ordered Ba₀.₅Sr₀.₅Te (space group R3m) / DFT (LDA) / calculated VBM–CBM gap: 1.63 eV
ZrSe2 (space group R-3m), at 2 GPa / HSE06+D3(BJ) / calculated VBM–CBM gap: 0.62 eV; vs observed: ZrSe2 (1T, P-3m1) at ambient pressure: band gap 1.2 eV
Al₂CuMo (space group Pmmm) / HISS / calculated VBM–CBM gap: 0.00 eV
HfO₈SiSn₂ (space group Cmm2) / HISS / calculated VBM–CBM gap: 4.97 eV
chalcostibite CuS₂Sb, -1.6% biaxial strain in the (001) plane / DFT-r2SCAN / calculated VBM–CBM gap: 1.01 eV; vs observed: CuS2Sb (Pnma): optical gap 1.5 eV (surface oxidised to antimony oxide, optical measurements)
ordered AlP₀.₅Sb₀.₅ (space group Pmc2₁) / DD-RSH-CAM / calculated VBM–CBM gap: 1.49 eV
AuMgY₂ (space group P4/mmm) / DFT-HSE06 / calculated VBM–CBM gap: 0.00 eV
CsF₆I (space group R3̄m) / DFT-HSE06 / calculated VBM–CBM gap: 5.27 eV
COZr₄ (space group P2/m) / DFT-PBEsol / calculated VBM–CBM gap: 0.00 eV
AlPd₂SbZr₂ (space group I4̄2d) / DFT-HSE06 / calculated VBM–CBM gap: 0.83 eV
Ca₃O₅Si (space group P4̄3m) / M05 / calculated VBM–CBM gap: 6.05 eV
ordered Hg₀.₂Mg₀.₈S (space group I4̄m2) / r2SCAN+D4 / calculated VBM–CBM gap: 2.39 eV
Ag₂Au (space group I4/mmm), +2% biaxial strain in the (001) plane / DFT (LDA) / calculated VBM–CBM gap: 0.00 eV
As₅BGa₂In₂ (space group I4̄m2), +3% uniaxial strain along [110] / DFT-HSE06 / calculated VBM–CBM gap: 0.44 eV
ordered Ir₃Si₀.₅Ge₀.₅ (space group I4̄2m), +1.5% uniaxial strain along [001] / DFT-HSE06 / calculated VBM–CBM gap: 0.00 eV
Rb2HfI6 (space group R-3) / GW (G0W0 from PBEsol) / calculated VBM–CBM gap: 3.87 eV